CaBeB2O5 (space group #5) by r2SCAN meta-GGA -> volume 9.8 Å³/atom; vs experiment: CaBeB2O5 (P21/c): volume 9.16 Å³/atom (diffraction)
Si3Te5Se (space group #14) by r2SCAN meta-GGA -> volume 33.1 Å³/atom
Sr2HgS3 (space group #139) by r2SCAN+rVV10 -> volume 25.2 Å³/atom
K3Ti3Bi5Te (space group #187) by r2SCAN+rVV10 -> volume 31.5 Å³/atom
TaBeSi (space group #194) by r2SCAN meta-GGA -> volume 12.7 Å³/atom
TaNb6Al (space group #200) by r2SCAN meta-GGA -> volume 17.9 Å³/atom
Sc3P2Te (space group #164) by r2SCAN+rVV10 -> volume 20.6 Å³/atom
GeTeSe (space group I212121) by r2SCAN+rVV10 -> volume 30.7 Å³/atom
Ca3Tm12H4O12F14 (space group #164) by r2SCAN meta-GGA -> volume 12.4 Å³/atom
Pd2Cu5Be5 (space group #164) by r2SCAN meta-GGA -> volume 10.5 Å³/atom
Na3SrO (space group P4/nmm) by r2SCAN meta-GGA -> volume 28.6 Å³/atom
LiNbTcN3 (space group P63mc) by r2SCAN meta-GGA -> volume 9.9 Å³/atom